Task: estimate the r²SCAN result for orthorhombic Rh$_4$TaMg$_3$ in Pmmm.
Answer: ω$_{max}$(Γ) without LO-TO splitting 329 cm^-1, lowest optical phonon frequency 79 cm^-1 and root mean square phonon frequency ω$_{rms}$ 202 cm^-1

Q: What does r²SCAN+rVV10 give for β-TaON in P21/c?
A: The ω$_{max}$(Γ) without LO-TO splitting is 852 cm^-1, the scattering efficiency S of the strongest band at Raman shifts from 120 to 400 cm⁻¹ is 662.7 10⁻⁹ per cm and steradian, the area of the dominant Raman band in the 120–400 cm⁻¹ window normalised to the whole-spectrum area is 16 % and the total Raman dS/dΩ (non-LO modes, 120–400 cm⁻¹) is 1748.6 10⁻⁹ per cm and steradian.
Experimentally, TaON (P21/c) has a highest zone-centre phonon of 835 cm⁻¹ (powder, Raman at ambient conditions).